At the PET-MAD-S 1.6 (machine-learned potential) level, In4PSb3 (P-4m2) shows an E<sub>form</sub> of -0.24 eV/atom.
At the SevenNet-l3i5 (machine-learned potential) level, delta-TiN (+2% uniaxial strain along [001], other dimensions held) shows a strain energy of 5.596 meV atom⁻¹ and an applied uniaxial stress (σ > 0 for tension) of 9.045 GPa.
According to DFT-PBE, AlCu (No. 166) (+0.5% uniaxial strain along [0001]) has a lattice parameter a of 2.778 Å, a unit-cell parameter c of 12.44 Å, a ρ of 5.427 g/cm^3, an average nearest-neighbor distance of 2.621 Å, a shortest Al–neighbor distance in the first coordination shell of 2.621 Å and a longest Al bond length in the first coordination shell of 2.778 Å. When unstrained AlCu (η, C2/m) is measured, the density is 5.31 g/cm³.
At the EAM (force field) level, WMo (No. 65) (+2% biaxial strain in the (001) plane, other dimensions held) shows a strain energy of 24.78 meV atom⁻¹ and a direction-averaged in-plane stress σ<sub>ip</sub> (positive for tension) of 11.93 GPa.
At the Stillinger-Weber (force field) level, Cd5S3Se2 (R3m) (-1% biaxial strain in the (0001) plane) shows a mean atomic volume of 25.6 Å^3/atom.
At the PBE+D3(BJ) level, CuH<sub>4</sub>GaO<sub>4</sub> (No. 10) (remark: doubtful) shows a DOS near E<sub>F</sub> (about ±0.2 eV) of 0.133 states/eV per atom.
According to DFT-PBEsol, Bi<sub>2</sub>CoAlO<sub>6</sub> (No. 146) has an electron effective mass m* of 0.90 m₀.
At the DFT-r2SCAN level, half-Heusler LuAuSn (at 3 GPa) (remark: without LO-TO splitting) shows a maximum zone-center phonon frequency (no LO-TO splitting) of 150 cm⁻¹.
At the DFT (LDA) level, CdCl2-type NiCl2 (R-3m) (-1% biaxial strain in the (0001) plane) shows a largest local magnetic moment (spin contribution) of 1.349 μB, a strain energy of 1.630 meV atom⁻¹ and a direction-averaged in-plane stress σ<sub>ip</sub> (positive for tension) of -1.465 GPa. When unstrained NiCl2 (R-3m) is measured, the ordered moment is 2.11 μB (for Ni).
According to DFT-PBEsol, HgBa<sub>2</sub>CuO<sub>4</sub> (No. 123) (+1% uniaxial strain along [100]) has a mean atomic volume of 17.9 Å^3/atom.
At the DFT-PBEsol level, Ta<sub>2</sub>O<sub>5</sub> (No. 65) (+2% biaxial strain in the (100) plane) shows a longest Ta bond length in the first coordination shell of 2.235 Å and a (100) out-of-plane strain of -1.371 %.
According to DFT-PBEsol, HfZr<sub>3</sub>S<sub>8</sub> (No. 115) (at 3 GPa) has a mean atomic volume of 19.4 Å^3/atom.
According to DFT-PBEsol, half-Heusler MnPtSn (F-43m) (-1% biaxial strain in the (111) plane) has a mean atomic volume of 18.9 Å^3/atom. In experiments on unstrained MnPtSn (F-43m), the volume is 20.48 Å³/atom (diffraction).
At the DFT-r2SCAN level, Ge<sub>2</sub>BiSb<sub>3</sub>Te<sub>8</sub> (No. 8) (+3% uniaxial strain along [010], other dimensions held) (remark: doubtful: the cells may differ in a second way, such as a distortion that only some of them made, so their differences needn't come from the stated change) shows a calculated bandgap energy of 0.00 eV.
According to DFT-r2SCAN, a nanosheet of WTiSe<sub>3</sub>Te has a DOS near E<sub>F</sub> (about ±0.2 eV) of 0.435 states/eV per atom.
At the DFT-PBE level, delafossite AuAlO<sub>2</sub> (No. 166) shows a bulk modulus of 173 GPa.